SrAl2ZrO6 in Imm2; rigid-ion Morse (force field); average volume per atom: 10.5 A^3/atom
GaSb-I; r2SCAN+rVV10; average volume per atom: 28.5 A^3/atom
Co6ZrGe3Si3 in P-6m2, hexagonal, under biaxial strain of +1.6% in the (0001) plane; SevenNet-0 (machine-learned potential); average volume per atom: 13.1 A^3/atom
Al4Sb3P in P-43m, cubic, under biaxial strain of -2% in the (001) plane; PET-OMat-S+D3(BJ) (machine-learned potential); average volume per atom: 26.1 A^3/atom
AlTi2C MAX phase; DFT-PBE; average volume per atom: 14.0 A^3/atom
Fe6PtMn in P4/mmm, tetragonal; MACE-MPA-0 (machine-learned potential); average volume per atom: 12.1 A^3/atom
CuPt-ordered GaInSb2, under biaxial strain of -1% in the (0001) plane; PET-OMat-S (machine-learned potential); average volume per atom: 32.8 A^3/atom
HfSi5N8 in I-4, -1.6% uniaxial strain along [001]; GFN1-xTB (tight binding); average volume per atom: 11.0 A^3/atom
SnPb3Te4 in P4/mmm, tetragonal; MACE-MPA-0 (machine-learned potential); average volume per atom: 34.8 A^3/atom
brunogeierite (GeFe2O4), uniaxial strain ε = -1.6% along [111]; DFT-PBE; average volume per atom: 10.7 A^3/atom [experiment: unstrained GeFe2O4 (Fd-3m): volume 10.63 Å³/atom (diffraction)]
RhRu3Mo2W2 in Pm, monoclinic, uniaxial strain ε = -1.2% along [100]; PET-OMat-S (machine-learned potential); average volume per atom: 14.9 A^3/atom
Mg2ZrSiO6 in R3; SevenNet-0 (machine-learned potential); average volume per atom: 10.4 A^3/atom
Ru2GeSi in P4/mmm, tetragonal; DFT-PBEsol; average volume per atom: 12.9 A^3/atom
AlNi8Ta3 in R3m, rhombohedral; PET-OMat-S (machine-learned potential); average volume per atom: 12.6 A^3/atom
Ni3Co5Fe8 in P2/m, monoclinic, under biaxial strain of +1.6% in the (001) plane; MACE-MPA-0 (machine-learned potential) (remark: doubtful: it relaxed to a cell whose proportions differ from the given one's by over 8%); average volume per atom: 11.9 A^3/atom
FeAgAsCl in R3m, rhombohedral; MACE-MPA-0 (machine-learned potential) (remark: not the ground state; doubtful: it relaxed to a cell whose proportions differ from the given one's by over 8%); average volume per atom: 19.6 A^3/atom